Calculated properties

formula & space group & system & theory & remark & result & experiment \\
\hline
C$_{6}$H$_{4}$KN$_{3}$O$_{3}$S & P2$_{1}$2$_{1}$2$_{1}$, orthorhombic & - & r2SCAN+rVV10 & - & average on-site force constant of K 37 N/m; average on-site force constant of C 768 N/m; average on-site force constant of O 368 N/m; average on-site force constant of N 745 N/m; average on-site force constant of H 228 N/m; average on-site force constant of S 1184 N/m & - \\
BaGa$_{2}$Sb$_{2}$O$_{7}$ & R32, rhombohedral & - & r2SCAN meta-GGA & - & specific heat capacity at constant volume c$_{V}$ (T = 298 K) 0.371 J g⁻¹ K⁻¹ & - \\
AgTeO$_{2}$(NO$_{3}$) & Pbcn, orthorhombic & - & r2SCAN meta-GGA & - & average on-site force constant of Ag 53 N/m; average on-site force constant of N 889 N/m; average on-site force constant of Te 385 N/m; average on-site force constant of O 297 N/m & - \\
Cu$_{2}$TiTe$_{3}$ & C2/m, monoclinic & - & r2SCAN + spin-orbit coupling & The undoped crystal's own electrons and holes change the coefficient by 10 μV/K or more up to 10²⁰ per cm³ at 300 K, up to 10²⁰ at 600 K and up to 10²⁰ at 900 K, and the second set's often at heavier doping and lower temperature too. Those values hang on the overlap, and on giving electrons and holes the same relaxation time. r2SCAN can close a real gap. HSE06 gives these bands a gap of 0.32 eV & Seebeck coeff. (intrinsic, 3rd most conductive direction, 300 K) -19 μV/K; Seebeck coeff. (intrinsic, 3rd most conductive direction, 600 K) 29 μV/K; Seebeck coeff. (intrinsic, 3rd most conductive direction, 900 K) 46 μV/K & - \\
Mg$_{2}$ZrO$_{4}$ & C2/m, monoclinic & - & r2SCAN meta-GGA & - & electronic contribution to the dielectric constant 3.29; ionic contribution to the dielectric constant 11.1; refractive index n 1.81; birefringence 0.203; sub-gap reflectivity R 0.084; optical polarizability 9.33 Å³ per formula unit & - \\
chalcopyrite AgAlS2 & I-42d & - & r2SCAN meta-GGA & - & electron-phonon contribution to the band gap temperature coefficient at 300 K (fixed lattice) -0.46 meV/K; constant-volume zero-point band-gap renormalisation -135 meV; electron-phonon renormalization of the band gap at 300 K (fixed lattice) -221 meV & - \\
RbBe$_{2}$B$_{2}$O$_{4}$(BO$_{3}$) & Pmn2$_{1}$, orthorhombic & - & r2SCAN meta-GGA & signs depend on the cell's orientation & electronic contribution to the Pockels coefficient r$_{33}$ -0.46 pm/V; electronic contribution to the Pockels coefficient r$_{23}$ 0.21 pm/V; electronic contribution to the Pockels coefficient r$_{42}$ 0.23 pm/V; electronic contribution to the Pockels coefficient r$_{51}$ 0.06 pm/V; electronic contribution to the Pockels coefficient r$_{13}$ 0.06 pm/V & - \\
RuIrF6 & R-3 & at 300 K & r2SCAN meta-GGA & - & median mean free path of heat carriers 55 nm; median speed of heat-carrying phonons 3.2 km/s; median relaxation time τ of the heat carriers 15 ps & - \\
Mg$_{2}$CdSeS$_{2}$ & Cmc2$_{1}$, orthorhombic & - & r2SCAN+rVV10 & without LO-TO splitting & highest optical phonon frequency at Γ 351 cm⁻¹ & - \\
HfPtSi & Pnma, orthorhombic & positive charge carriers (holes) & HSE06 + spin-orbit coupling & - & maximum power factor divided by relaxation time at 300 K 13 ×10¹⁰ W/(m K² s); maximum power factor divided by relaxation time at 600 K 20 ×10¹⁰ W/(m K² s); maximum power factor divided by relaxation time at 900 K 20 ×10¹⁰ W/(m K² s) & - \\
monazite-type PbSeO$_{4}$ & - & at 300 K & r2SCAN meta-GGA & - & phonon frequency below which 50% of the heat is carried for a grain size of 100 nm 38 cm⁻¹; phonon frequency below which 90% of the heat is carried for a grain size of 100 nm 402 cm⁻¹ & - \\
La$_{2}$SnS$_{5}$ & Pbam, orthorhombic & - & r2SCAN meta-GGA & without LO-TO splitting & highest optical phonon frequency at Γ 325 cm⁻¹ & - \\
Sr$_{3}$Pd$_{7}$B$_{2}$ & R$\bar{3}$m, rhombohedral & - & r2SCAN meta-GGA & - & electron-phonon resistivity at 300 K 22 μΩ-cm & - \\
Sr$_{3}$CaO$_{4}$ & Cmmm, orthorhombic & - & r2SCAN meta-GGA & - & strongest infrared line wavenumber 198 cm⁻¹; intensity of the strongest infrared line 1175 km/mol; total infrared intensity 5183 km/mol; highest infrared-active longitudinal optical mode frequency 496 cm⁻¹ & - \\
Zr$_{2}$O(AsO$_{4}$)$_{2}$ & C2/m, monoclinic & at 600 K & r2SCAN meta-GGA & - & frequency at 50% cumulative lattice thermal conductivity 72 cm⁻¹; frequency at 90% cumulative lattice thermal conductivity 356 cm⁻¹ & - \\
Sr2SnO2Se2 & C2/m & electrons & r2SCAN + spin-orbit coupling & - & S at carrier concentration 1e+18 cm⁻³ and T = 900 K -762 μV/K; S at carrier concentration 1e+19 cm⁻³ and T = 900 K -564 μV/K; S at carrier concentration 1e+20 cm⁻³ and T = 900 K -366 μV/K; S at carrier concentration 1e+21 cm⁻³ and T = 900 K -174 μV/K & - \\
Ca$_{4}$Mn$_{2}$O$_{7}$ & Cmce, orthorhombic & - & r2SCAN+U and HSE06 & - & highest infrared-active longitudinal optical mode frequency 812 cm⁻¹ & - \\
Cu$_{2}$CdO$_{4}$ & I4$_{1}$/a, tetragonal & electrons in the conduction band & r2SCAN + spin-orbit coupling & The undoped crystal's own electrons and holes change the coefficient by 10 μV/K or more up to 10¹⁹ per cm³ at 600 K and up to 10²⁰ at 900 K, and the second set's often at heavier doping and lower temperature too. Those values hang on the gap, and on giving electrons and holes the same relaxation time. r2SCAN usually makes a gap too narrow. HSE06 gives these bands a gap of 1.76 eV & S at carrier concentration 1e+18 cm⁻³ and T = 900 K -246 μV/K; S at carrier concentration 1e+19 cm⁻³ and T = 900 K -298 μV/K; S at carrier concentration 1e+20 cm⁻³ and T = 900 K -328 μV/K; S at carrier concentration 1e+21 cm⁻³ and T = 900 K -149 μV/K & - \\
CaGaB3O7 & Cmme & electrons & HSE06 + spin-orbit coupling & - & maximum power factor divided by relaxation time at 300 K 3.2 ×10¹⁰ W/(m K² s); maximum power factor divided by relaxation time at 600 K 8.6 ×10¹⁰ W/(m K² s); maximum power factor divided by relaxation time at 900 K 15 ×10¹⁰ W/(m K² s) & - \\
Ag$_{2}$ZnGeSe$_{4}$ & I$\bar{4}$, tetragonal & electrons in the conduction band & HSE06 + spin-orbit coupling & - & (PF/τ)_max (900 K, abs(S) ≥ 100 μV/K) 6.7 ×10¹⁰ W/(m K² s) & - \\
Ca$_{3}$La$_{3}$(BO$_{3}$)$_{5}$ & P6$_{3}$mc, hexagonal & - & r2SCAN meta-GGA & - & highest infrared-active longitudinal optical mode frequency 1375 cm⁻¹ & - \\
Ba$_{2}$BN$_{2}$F & Pnma, orthorhombic & positive charge carriers (holes) & r2SCAN + spin-orbit coupling & - & S at carrier concentration 1e+18 cm⁻³ and T = 300 K 611 μV/K; S at carrier concentration 1e+19 cm⁻³ and T = 300 K 414 μV/K; S at carrier concentration 1e+20 cm⁻³ and T = 300 K 225 μV/K; S at carrier concentration 1e+21 cm⁻³ and T = 300 K 93 μV/K & - \\
BiGeTe$_{3}$ & C2/m, monoclinic & - & HSE06 + spin-orbit coupling & - & equilibrium electron-hole pair density of the undoped crystal at 300 K 1.9e+19 cm^-3; equilibrium electron-hole pair density of the undoped crystal at 600 K 6.8e+19 cm^-3; equilibrium electron-hole pair density of the undoped crystal at 900 K 1.4e+20 cm^-3 & - \\
BaV$_{4}$O$_{9}$ & P2/c, monoclinic & at 600 K & r2SCAN+U & - & κ$_{lat}$ (a axis) 1.4 W/m·K; lattice thermal conductivity along the b axis 2.5 W/m·K; lattice thermal conductivity κ$_{l}$ in the c direction 2.5 W/m·K & - \\
BaFe$_{2}$Se$_{3}$ & Pmc2$_{1}$, orthorhombic & - & r2SCAN+rVV10 and PBEsol+U & - & largest thickness-shear coupling k² 0.6 %; maximum e$_{31}$,f 0.21 C/m²; energy harvesting figure of merit in the optimum orientation 0.23 GPa & - \\
Y$_{6}$IrO$_{12}$ & R$\bar{3}$, rhombohedral & - & PBEsol+U & - & highest infrared-active longitudinal optical mode frequency 655 cm⁻¹ & - \\
AuInS$_{2}$ & P6$_{3}$/mmc, hexagonal & at 600 K & r2SCAN meta-GGA & - & a-axis κ$_{ph}$ within one 100 nm crystallite 1.8 W/m·K; lattice thermal conductivity along the b axis within a single 100 nm grain 1.8 W/m·K; intragrain lattice thermal conductivity along c for a grain size of 100 nm 4.2 W/m·K & - \\
Zr5Rh3 & P63/mcm & - & r2SCAN meta-GGA & - & T$_{c}$ using a Morel–Anderson pseudopotential μ* of 0.10 8.9 K; T$_{c}$ using a Morel–Anderson pseudopotential μ* of 0.16 6.4 K & - \\
CsMnF$_{4}$ & P4/n, tetragonal & - & r2SCAN+U & - & cell volume per atom 17 Å3/atom & volume 17.45 Å³/atom (293 K, diffraction) \\
SmF$_{3}$ & Pnma, orthorhombic & at 300 K & r2SCAN meta-GGA & - & a-axis κ$_{ph}$ within one 100 nm crystallite 3.7 W/m·K; lattice thermal conductivity along the b axis within a single 100 nm grain 3.6 W/m·K; intragrain lattice thermal conductivity along c for a grain size of 100 nm 3.0 W/m·K & - \\
double perovskite Ca$_{2}$AlNbO$_{6}$ & - & electrons in the conduction band & HSE06 + spin-orbit coupling & - & S at carrier concentration 1e+18 cm⁻³ and T = 300 K -595 μV/K; S at carrier concentration 1e+19 cm⁻³ and T = 300 K -400 μV/K; S at carrier concentration 1e+20 cm⁻³ and T = 300 K -225 μV/K; S at carrier concentration 1e+21 cm⁻³ and T = 300 K -112 μV/K & - \\
LaZn2 & Imma & - & r2SCAN meta-GGA & without LO-TO splitting & highest optical phonon frequency at Γ 169 cm⁻¹ & - \\